At the AM05 level, galena (PbS) (Fm-3m) (+1% biaxial strain in the (110) plane) (remark: without LO-TO splitting) shows an ω_max(Γ) of 63 1/cm. Experimentally, unstrained PbS (Fm-3m) has a highest zone-centre phonon of 65 cm⁻¹ (at 300 K).
At the DFT-PBEsol level, Zr2OsSi2 (C2/m) (remark: without LO-TO splitting) shows an ω_max(Γ) of 449 1/cm.
According to MACE-MPA-0 (machine-learned potential), N4NbTi4 (I4/m) (remark: without LO-TO splitting) has an ω_max(Γ) of 553 1/cm.
At the SevenNet-0 (machine-learned potential) level, GeSi10Sn (P3m1) (remark: without LO-TO splitting) shows an ω_max(Γ) of 413 1/cm.
At the DFT-PBEsol level, B2CaTe4 (I4/m) (remark: without LO-TO splitting) shows an ω_max(Γ) of 631 1/cm.
According to PET-MAD-S 1.6 (machine-learned potential), AlCd2LiSe4 (I-4) (remark: without LO-TO splitting) has an ω_max(Γ) of 367 1/cm.
At the HSE06+D3 level, COSe (R3m) (biaxial ε∥ = +4.5%, (10-10) plane) (remark: without LO-TO splitting) shows an ω_max(Γ) of 2067 1/cm.
At the DFT (LDA) level, ordered Ba0.75Ca0.25Te (P4/mmm) (remark: without LO-TO splitting) shows an ω_max(Γ) of 165 1/cm.
At the DFT (LDA) level, F3NaZn (R3c) (remark: without LO-TO splitting) shows an ω_max(Γ) of 536 1/cm.
At the PET-OMat-S (machine-learned potential) level, Ti4Ni4GeSi3 (Pm) (remark: without LO-TO splitting) shows an ω_max(Γ) of 412 1/cm.
According to PET-MAD-S 1.6 (machine-learned potential), RbAgC2N2 (R-3m) (remark: without LO-TO splitting) has an ω_max(Γ) of 2147 1/cm.
At the DFT-PBEsol level, AlCoIrNi (Pmmm) (remark: without LO-TO splitting) shows an ω_max(Γ) of 342 1/cm.
At the MACE-MPA-0 (machine-learned potential) level, Ag9Zn2 (C2/m) (remark: without LO-TO splitting) shows an ω_max(Γ) of 142 1/cm.
At the PET-MAD-S 1.6 (machine-learned potential) level, HNaSe (P2_1/m) (remark: without LO-TO splitting) shows an ω_max(Γ) of 2341 1/cm.
According to rVV10, CoC4N2H4Br2 (Cmmm) (remark: without LO-TO splitting) has an ω_max(Γ) of 3188 1/cm.
According to MACE-MPA-0 (machine-learned potential), Pt3Si4 (C2/m) (remark: without LO-TO splitting) has an ω_max(Γ) of 345 1/cm.
At the MACE-MPA-0 (machine-learned potential) level, LaTiZr6 (P-6m2) (remark: without LO-TO splitting) shows an ω_max(Γ) of 104 1/cm.
According to PET-OMat-S (machine-learned potential), Au2FeN2Ni5 (I4/mmm) (remark: without LO-TO splitting) has an ω_max(Γ) of 549 1/cm.
According to hybrid DFT (HSE06), Ni5Au2Sb (I4/mmm) (remark: doubtful: it relaxed to a cell whose proportions differ from the given one's by over 8%; without LO-TO splitting) has an ω_max(Γ) of 248 1/cm.
According to DFT-PBEsol, BiO4Yb (I4_1/amd) (remark: without LO-TO splitting) has an ω_max(Γ) of 692 1/cm.
According to MACE-MPA-0 (machine-learned potential), PtPu (R-3m) (remark: not the ground state; without LO-TO splitting) has an ω_max(Γ) of 113 1/cm.
According to DFT-PBEsol, MgZnO2 (I-42d) (+0.75% biaxial strain in the (001) plane) (remark: without LO-TO splitting) has an ω_max(Γ) of 541 1/cm.
According to PET-OMat-S (machine-learned potential), La3MnSb5 (P63/mcm) (remark: without LO-TO splitting) has an ω_max(Γ) of 166 1/cm.
At the DFT-PBEsol level, CaTaN2 (I41/amd) (remark: without LO-TO splitting) shows an ω_max(Γ) of 612 1/cm.
At the MACE-MPA-0+D3(BJ) (machine-learned potential) level, SnBi2ZrO6 (R3) (remark: without LO-TO splitting) shows an ω_max(Γ) of 558 1/cm.
According to SevenNet-0 (machine-learned potential), Ni4CoSn (C2/m) (remark: without LO-TO splitting) has an ω_max(Γ) of 248 1/cm.
According to DFT-PBEsol, Cl4I2K2Te (I4/m) (remark: without LO-TO splitting) has an ω_max(Γ) of 261 1/cm.
At the MACE-MPA-0 (machine-learned potential) level, YZr8 (P6/mmm) (remark: without LO-TO splitting) shows an ω_max(Γ) of 140 1/cm.
According to PET-MAD-S 1.6 (machine-learned potential), AlHf7N2 (Fm-3m) (remark: without LO-TO splitting) has an ω_max(Γ) of 560 1/cm.
At the MACE-MPA-0 (machine-learned potential) level, Al4Ca2Ge3Li (P-4m2) (remark: without LO-TO splitting) shows an ω_max(Γ) of 373 1/cm.
According to DFT-PBEsol, Ca2YS3 (P-3m1) (remark: without LO-TO splitting) has an ω_max(Γ) of 307 1/cm.
At the EAM (force field) level, Al3Cu5Pt4 (P3m1) (remark: without LO-TO splitting) shows an ω_max(Γ) of 298 1/cm.